1. ordered Cd₀.₁₂₅Zn₀.₈₇₅O [Pmm2], point defect F_O (site 1 of 5), 1 out of 16: optB88-vdW calculated widest gap near the Fermi level 0.355 eV, calculated gap between filled and empty levels 0.000 eV
2. scheelite-type CaMoO4 [I41/a], Co substituting for Ca, 25% Co: r²SCAN calculated widest gap near the Fermi level 1.928 eV, calculated gap between filled and empty levels 1.928 eV [measured: undoped CaMoO4 (I41/a): band gap = 3.87 eV (powder, optical band gap)]
3. CuAl₃As₂Se₂ [P-4m2], point defect Sb_As, 1 out of 8: r²SCAN calculated widest gap near the Fermi level 1.194 eV, calculated gap between filled and empty levels 1.194 eV
4. Na4TiO4 [P-1], neutral Na vacancy (site 3 of 4), 36-atom cell: DD-RSH-CAM calculated widest gap near the Fermi level 3.721 eV, calculated gap between filled and empty levels 2.962 eV, net spin moment of the cell 1 μB, largest spin moment on one atom 0.784 μB
5. NbS₂Br₂, sheet: r²SCAN+D3(BJ)-ATM calculated widest gap near the Fermi level 1.906 eV, calculated gap between filled and empty levels 1.906 eV
6. Be₂CdZn₂Se₅ [R3m], neutral point defect Seᵢ, 40-site supercell: HSE calculated widest gap near the Fermi level 2.416 eV, calculated gap between filled and empty levels 2.416 eV
7. CuCNS [P6₃mc], point defect Rh_Cu, x_Rh = 5.56%: LDA calculated widest gap near the Fermi level 1.418 eV, calculated gap between filled and empty levels 0.086 eV [measured: undoped CuCNS (P63mc): band gap = 3.6 eV]
8. MgVO2 [C2/m]: B3PW91 calculated widest gap near the Fermi level 3.158 eV, calculated gap between filled and empty levels 3.158 eV, largest spin moment on one atom 2.540 μB
9. Ga₂B₅N₆As [Cm], neutral point defect V_B (site 3 of 5), 42-site supercell: HSE (remark: doubtful) calculated widest gap near the Fermi level 0.366 eV
10. Ba₄B₂N₄O [Cmce], point defect Ge_B, 1 out of 8: DD-RSH-CAM calculated widest gap near the Fermi level 2.880 eV, calculated gap between filled and empty levels 2.880 eV, net spin moment of the cell 1 μB, largest spin moment on one atom 0.261 μB
11. GaBAs₂ [I-42d]: r²SCAN calculated widest gap near the Fermi level 1.119 eV, calculated gap between filled and empty levels 1.119 eV
12. Sn₃Ge₃Se₄Te₂ [Cm]: rev-vdW-DF2 calculated widest gap near the Fermi level 0.240 eV, calculated gap between filled and empty levels 0.240 eV